DFT results

Within DFT-PBEsol, MgCd2ZnTe2S2 (Cmm2) is found to have a volume of 27.2 Å³ per atom.
Within DFT-PBEsol, the Ca-Mg-Zn compound Ca2Mg3Zn (P63/mmc, #194) is found to have a volume of 25.1 Å³ per atom.
Within PET-MAD-S 1.6 (machine-learned potential), Hf7TiRu2 (P1) is found to have a volume of 19.6 Å³ per atom.
Within DFT-PBEsol, LiBa2AlS4 (P21/m) is found to have a volume of 24.1 Å³ per atom.
Ti2Br3ClI2 (Pm) was studied in rev-vdW-DF2, where its volume equals 29.9 Å³ per atom.
Within DFT-PBEsol, CdHg4Se3S2 (P1, #1) is found to have a volume of 27.4 Å³ per atom.
Within r²SCAN+D3(BJ), AsSe2 (C2/m) is found to have a volume of 24.8 Å³ per atom.
Cd3Zn2Te4Se (Cm) was studied in WC, where its volume equals 30.7 Å³ per atom.
Cs4RuO4 (cesium ruthenium oxide) (I4/m, #87) was studied in hybrid DFT (HSE06) (remark: not the ground state), where its volume equals 25.2 Å³ per atom.
Within DFT (r2SCAN), the Ti-Nb-Ga compound TiNb2Ga2 (P4/mbm, #127) is found to have a volume of 16.6 Å³ per atom.
K2NiCl5 (potassium nickel chloride) (I4mm, #107) was studied in hybrid DFT (HSE06), where its volume equals 28.6 Å³ per atom.
Within DFT (r2SCAN), Pb4S2SeTe (C2/m, #12) is found to have a volume of 29.3 Å³ per atom.
HfZrTaTe4Se2 (Cm, #8) was studied in HSE06+D3(BJ), where its volume equals 25.3 Å³ per atom.
MgZr3 (R-3m) was studied in DFT-PBEsol, where its volume equals 22.4 Å³ per atom.
HfVO4 (C2/m) was studied in hybrid DFT (HSE06), where its volume equals 12.9 Å³ per atom.
Cd4HgTe5 (Cm) was studied in DFT (r2SCAN), where its volume equals 35.3 Å³ per atom.
copper indium sulfide (Pna21, #33) was studied in PET-OMat-S (machine-learned potential), where its volume equals 21.7 Å³ per atom. In the lab, CuInS2 (I-42d) shows a volume of 21.22 Å³/atom (diffraction).
the Ag-Al compound Ag5Al (P-62m, #189) was studied in EAM (force field), where its volume equals 17.1 Å³ per atom.
indium sulfide (Fddd, #70) was studied in hybrid DFT (HSE06), where its volume equals 23.1 Å³ per atom. In the lab, In2S3 (R-3c) shows a volume of 21.83 Å³/atom (diffraction).
zinc-blende cadmium selenide (F-43m, #216) was studied in DFT (LDA), where its volume equals 27.5 Å³ per atom. Measurements on CdSe (P63mc) find a volume of 28.05 Å³/atom (diffraction).
Within rigid-ion Morse (force field), GdCrO3 (Pnma) (remark: not the ground state) is found to have a volume of 11.6 Å³ per atom. In experiments on GdCrO3 (Pnma), the volume is 11.13 Å³/atom (diffraction).
mu-Ta7Ni6 was studied in DFT (r2SCAN), where its volume equals 14.2 Å³ per atom.
Within DFT-PBEsol, rubidium hexafluorosilicate (Fm-3m, #225) is found to have a volume of 16.5 Å³ per atom.
BaIrAlO6 (barium iridium aluminum oxide) (P312, #149) was studied in DFT-PBEsol, where its volume equals 14.1 Å³ per atom.